Calculated properties

With LDA, we obtain for silicon replacing carbon in CN2Ta3 in P-6m2, no. 187 (1 in 8) (remark: doubtful: it includes the strain energy of another functional's geometry) a substitution energy of 3.6 eV.
Calculations on the (010) OZr2 surface in Pnnm, no. 58 (8.5 Å film) with HSEsol yield a density of states within about 0.2 eV of the Fermi level of 0.852 states/eV per atom.
With r²SCAN, we obtain for the (100) Fe2Ge surface in I4/mmm, no. 139 (7.6 Å film) a mean distance to the nearest neighbour of 2.444 Å, a distance between the film's outermost nuclei of 6.340 Å and a shortest distance between two atoms of 2.400 Å.
Calculations on Y substituting for In (site 1 of 2) in ε-InSe in P-6m2 (25% Y) with HSE06+D3 (remark: doubtful: the cells may differ in a second way, such as a distortion that only some of them made, so their differences needn't come from the stated change) yield a computed widest gap near the Fermi level of 1.208 eV and a computed gap between filled and empty levels of 1.208 eV. Experimentally, undoped InSe (P-6m2) has a band gap of 1.31 eV (4 K, near-band-edge photoluminescence peak).
Calculations on the (100) surface of CoPS in Pca21 (10.7 Å film) with PBEsol yield a mean distance to the nearest neighbour of 2.157 Å, a distance between the film's outermost nuclei of 9.241 Å and a shortest distance between two atoms of 2.109 Å.
With r²SCAN+SOC, we obtain for Al8IrPt2Rh5 in Fmmm, no. 69 a density of states within about 0.4 eV of the Fermi level of 0.285 states/eV per atom.
With LDA, we obtain for Bi substituting for Te in In4TeS3 in Pm (1 in 4) a computed widest gap near the Fermi level of 0.341 eV and a computed gap between filled and empty levels of 0.000 eV.
With HSE06, we obtain for As2Au3K3 in R-3m, no. 166 a bulk modulus of 23 GPa.